DFT results

beta-LiAl (Fd-3m) (at 5 GPa) was studied in PET-OMat-S (machine-learned potential), where its average volume per atom equals 15 Å^3/atom.
Within PET-OMat-S (machine-learned potential), monoclinic Zr3MoSi4 (Pm, #6) is found to have an average volume per atom of 17 Å^3/atom.
Within WC, cubic SrZrO3 (+3% biaxial strain parallel to (111)) is found to have an average volume per atom of 15 Å^3/atom. In the lab, unstrained SrZrO3 (Pnma) shows a volume of 13.79 Å³/atom (diffraction).
Within PET-OMat-S (machine-learned potential), monoclinic ordered Hf0.5Zr0.25Ti0.25O2 (P2, #3) is found to have an average volume per atom of 14 Å^3/atom.
monoclinic ScInAlN3 (P2_1, #4) was studied in PET-MAD-S 1.6+D3(BJ) (machine-learned potential), where its average volume per atom equals 13 Å^3/atom.
Within PBEsol+D3(BJ), tetragonal CdSnO2 (P4mm, #99) is found to have an average volume per atom of 16 Å^3/atom.
rhombohedral ordered Ge0.25Si0.75 (R3m, #160) was studied in LDA, where its average volume per atom equals 20 Å^3/atom.
tetragonal SrTiO3 was studied in SevenNet-0+D3(BJ) (machine-learned potential), where its average volume per atom equals 12 Å^3/atom. When it is measured, the volume is 11.84 Å³/atom (diffraction).
Within PBEsol, monoclinic RuCo2NiSi8 (C2/m, #12) (at a pressure of 12 GPa) is found to have an average volume per atom of 13 Å^3/atom.
orthorhombic TaZn2 (Cmmm, #65) (-1.6% [001] uniaxial strain) was studied in PET-OMat-S (machine-learned potential), where its average volume per atom equals 16 Å^3/atom.
2H-WS2 (P6_3/mmc, #194) was studied in LDA, where its average volume per atom equals 17 Å^3/atom. Measurements on it find a volume of 17.68 Å³/atom (diffraction).
orthorhombic ordered Ga2S1.5Te1.5 (Immm, #71) was studied in PET-OMat-S (machine-learned potential), where its average volume per atom equals 23 Å^3/atom.
ZnSe was studied in PET-OMAD-S+D3(BJ) (machine-learned potential), where its average volume per atom equals 22 Å^3/atom. As measured, it has a volume of 22.76 Å³/atom (diffraction).
monoclinic HfWTi2Si4 (Pm, #6) was studied in PET-OMAD-S (machine-learned potential), where its average volume per atom equals 15 Å^3/atom.
Within PBEsol, trigonal K3CuCr2O8 (P-3m1, #164) is found to have an average volume per atom of 14 Å^3/atom.
Within LDA, trigonal PtPb2 (P-3m1, #164) is found to have an average volume per atom of 25 Å^3/atom.
tetragonal MnFeSe2 (P-4m2, #115) (-1.2% biaxial strain parallel to (001)) was studied in LDA (remark: doubtful), where its average volume per atom equals 17 Å^3/atom.
Within PET-OMAD-S (machine-learned potential), trigonal ordered MgS0.5Se0.5 (P3m1, #156) is found to have an average volume per atom of 24 Å^3/atom.
Within PBEsol, monoclinic Si2GeN4 (P2_1/m, #11) is found to have an average volume per atom of 11 Å^3/atom.
Within PET-OMat-S (machine-learned potential), tetragonal Co3Ag3Sn2 (P4mm, #99) (at a pressure of 10 GPa) is found to have an average volume per atom of 15 Å^3/atom.
Within PBEsol, tetragonal MgFeO2 (P4/mmm, #123) is found to have an average volume per atom of 10 Å^3/atom.
Within RPBE, C15 MgCu2 (at a pressure of 10 GPa) is found to have an average volume per atom of 14 Å^3/atom. In experiments on MgCu2 (Fd-3m) at ambient pressure, the volume is 14.42 Å³/atom (diffraction).
Within rigid-ion Morse (force field), tetragonal ordered CaZr0.5Ti0.5O3 (P4/mmm, #123) is found to have an average volume per atom of 13 Å^3/atom.
gray As (R-3m, #166) was studied in PET-OMat-S (machine-learned potential), where its average volume per atom equals 23 Å^3/atom. Experimentally, it has a volume of 21.30 Å³/atom (4 K, diffraction).
trigonal CsCu3S2 (P-3m1, #164) (-3% [1-100] uniaxial strain) was studied in PBE, where its average volume per atom equals 28 Å^3/atom.
Within PBEsol, cubic MoSi (P2_13, #198) is found to have an average volume per atom of 14 Å^3/atom.
Within PET-OMat-S+D3(BJ) (machine-learned potential), rhombohedral Sb2S3 (R-3m, #166) is found to have an average volume per atom of 24 Å^3/atom. Measurements on Sb2S3 (Pnma) find a volume of 24.38 Å³/atom (293 K, diffraction).
Within SevenNet-l3i5 (machine-learned potential), monoclinic ordered Si0.5Ge2.5N4 (Pm, #6) (+0.5% biaxial strain parallel to (001)) is found to have an average volume per atom of 12 Å^3/atom.
tetragonal Mn2FeCo9 (P4/mmm, #123) was studied in SevenNet-0 (machine-learned potential), where its average volume per atom equals 11 Å^3/atom.
Within MACE-MPA-0 (machine-learned potential), tetragonal CoNiSi4 (P4/mmm, #123) (-2.4% biaxial strain parallel to (001)) is found to have an average volume per atom of 13 Å^3/atom.
Within AM05, ZrGa2-type TiAl2 is found to have an average volume per atom of 16 Å^3/atom. When it is measured, the volume is 16.09 Å³/atom (diffraction).
tetragonal TiTaNbC3 (I4mm, #107) (-0.5% [110] uniaxial strain) was studied in MACE-MPA-0 (machine-learned potential), where its average volume per atom equals 11 Å^3/atom.